Computed values

When TiTaAl$_{6}$ [Cmmm, no. 65] (ε$_{biax}$ = +1.5% in the (001) plane) is calculated with LDA, the density of states within about 0.2 eV of the Fermi level is 0.293 states/eV per atom, the energy relative to the unstrained cell is 6.729 meV/atom and the mean in-plane stress, positive in tension is 4.757 GPa. When YTe [F-43m] is calculated with r2SCAN, the energy of formation is -1.1 eV/atom. When NbTe2 [R3m] is calculated with PBE+D3(BJ), the resistivity times mean free path, ρλ (in the basal plane) is 13.59 10⁻¹⁶ Ω m² and the resistivity times mean free path, ρλ (along c) is 163.6 10⁻¹⁶ Ω m². We ran PBE+rVV10L on Sn$_{5}$Si$_{3}$C$_{4}$ [Pm, no. 6] and found that its density of states within about 0.4 eV of the Fermi level is 0.124 states/eV per atom. We ran LDA on Cd$_{3}$Zn$_{2}$S$_{3}$Se$_{2}$ [R3m, no. 160] and found that its hole mass (harmonic mean over directions) is 0.244 m_e. When Sr$_{2}$ZrSnO$_{6}$ [P4/m, no. 83] (ε$_{biax}$ = -1% in the (001) plane) is calculated with PBE, the mean electron mass is 0.44 m_e. We ran PBE on antifluorite K$_{2}$S and found that its static permittivity is 6. We ran Stillinger-Weber (force field) on zincblende CdTe (ε$_{biax}$ = -0.75% in the (001) plane) (remark: without LO-TO splitting) and found that its top optical phonon is 171 cm-1. Measurements on unstrained CdTe (F-43m) find a highest zone-centre phonon of 141 cm⁻¹ (Raman scattering). We ran r2SCAN on TaNbO4 [Cmmm] (at 10 GPa) and found that its longest distance from Nb to its first shell of neighbours is 2.064 Å and its change in volume is -3.460 %. When chalcopyrite CuGaSe$_{2}$ (uniaxial [001] strain of -0.5%) is calculated with PBEsol (remark: without LO-TO splitting), the top optical phonon is 244 cm-1. As measured, unstrained CuGaSe2 (chalcopyrite, I-42d) has a highest zone-centre phonon of 273 cm⁻¹ (single crystal, E mode, Raman). When 1T-HfSe$_{2}$ [P$\bar{3}$m1, no. 164] (under biaxial strain of +3% in the (0001) plane, other dimensions fixed) is calculated with rev-vdW-DF2, the hole mass (harmonic mean over directions) is 0.545 m_e, the energy relative to the unstrained cell is 19.45 meV/atom and the mean in-plane stress, positive in tension is 3.852 GPa. We ran PBE+D3(BJ) on W$_{4}$Se$_{5}$Te$_{3}$ [P3m1, no. 156] (ε$_{biax}$ = -0.75% in the (0001) plane) and found that its strain normal to the (0001) plane is 0.310 %. We ran PBE+U on perovskite NaMnF$_{3}$ and found that its largest spin moment on one atom is 4.660 μB. We ran PET-MAD-S 1.6 (machine-learned potential) on AgBiPCl [Pmn21] (remark: doubtful: it relaxed to a cell whose proportions differ from the given one's by over 8%) and found that its energy of formation is -0.3 eV/atom. We ran r2SCAN on simple cubic Sb (0.5 GPa) and found that its density of states at the Fermi level is 0.446 states/eV per atom, its mean Fermi velocity is 16.74 10⁵ m/s, its shear modulus (Hill average) is 27.64 GPa, its Young's modulus (Hill average) is 72.78 GPa, its elastic constant C11 is 158.3 GPa and its elastic constant C12 is 20.10 GPa. As measured, Sb (R-3m) at ambient pressure has a Young's modulus of 77.9 GPa (298 K). As measured, Sb (trigonal, R-3m) at ambient pressure has a shear modulus of 20 GPa. When La2BiAlO6 [P4/mmm] (at 3 GPa) is calculated with r2SCAN (remark: doubtful), the density of states within about 0.2 eV of the Fermi level is 0.285 states/eV per atom. We ran HSE06@PBE on a sheet of PbCl2 and found that its calculated smallest direct gap is 4.695 eV. When In$_{2}$GaAlO$_{6}$ [R3, no. 146] (8 GPa) is calculated with r2SCAN, the mean electron mass is 0.27 m_e. When W3Ag2 [Fmmm] (-1.2% biaxial strain in the (100) plane) is calculated with PBEsol, the lattice constant a is 3.206 Å, the lattice constant b is 4.390 Å, the lattice constant c is 22.57 Å, the density is 16.04 g/cm³, the mean distance to the nearest neighbour is 2.714 Å and the shortest distance from Ag to its first shell of neighbours is 2.718 Å. When In$_{3}$Ga$_{3}$As$_{5}$Sb [Pm, no. 6] is calculated with SevenNet-0 (machine-learned potential), the bulk modulus is 45 GPa. When MnFe$_{6}$Pt [P4/mmm, no. 123] (uniaxial [110] strain of -1%) is calculated with PBEsol, the mean transverse strain is 0.345 %. When hcp Cu [P6$_{3}$/mmc, no. 194] is calculated with GFN1-xTB (tight binding) (remark: without LO-TO splitting), the top optical phonon is 148 cm-1. We ran PBEsol on TiCoNiSi6 [P3m1] and found that its density of states within about 0.2 eV of the Fermi level is 0.253 states/eV per atom. We ran SevenNet-l3i5 (machine-learned potential) on TiMoCoAl$_{5}$ [P4/mmm, no. 123] and found that its lowest optical phonon at the zone centre (negative if imaginary) is -42.80 cm⁻¹. When W$_{3}$Ti$_{4}$MoSi$_{8}$ [Pm, no. 6] (ε$_{biax}$ = -0.8% in the (010) plane) is calculated with rev-vdW-DF2, the density of states within about 0.4 eV of the Fermi level is 0.627 states/eV per atom. We ran PBEsol on KMnP [P4/nmm, no. 129] (8 GPa) (remark: not the ground state) and found that its density of states within about 0.2 eV of the Fermi level is 0.508 states/eV per atom, its spin polarisation near the Fermi level is -25.53 % and its largest spin moment on one atom is 1.319 μB. When KMnP (P4/nmm) at ambient pressure is measured, the ordered moment is 3.96 μB (powder, for Mn, 12 K, neutron diffraction). We ran optB86b-vdW on SiC$_{2}$ [P$\bar{3}$m1, no. 164] (ε$_{biax}$ = -1% in the (0001) plane) and found that its volume is 9 Å³/atom. When Ga$_{2}$AlSb$_{3}$ [P3m1, no. 156] (ε$_{biax}$ = -0.8% in the (0001) plane) is calculated with PBE, the energy relative to the unstrained cell is 1.472 meV/atom and the mean in-plane stress, positive in tension is -0.935 GPa. When SnMgO$_{2}$ [P4/nmm, no. 129] is calculated with rev-vdW-DF2, the density is 5.274 g/cm³, the mean distance to the nearest neighbour is 2.149 Å, the lattice constant a is 3.110 Å, the lattice constant c is 11.39 Å and the mean distance from the Mg site to its 2 nearest neighbours is 2.135 Å. We ran LAK on SiGeO$_{4}$ [F$\bar{4}$3m, no. 216] and found that its calculated smallest direct gap is 4.844 eV. We ran PBEsol on ZnSnCl$_{6}$ [R$\bar{3}$, no. 148] and found that its calculated band gap is 1.7 eV. When MoMnAl [I4mm, no. 107] is calculated with PBEsol, the density is 7.436 g/cm³, the mean distance to the nearest neighbour is 2.505 Å, the lattice constant a is 2.948 Å, the lattice constant c is 9.142 Å and the mean distance from the Mn site to its 14 nearest neighbours is 2.733 Å.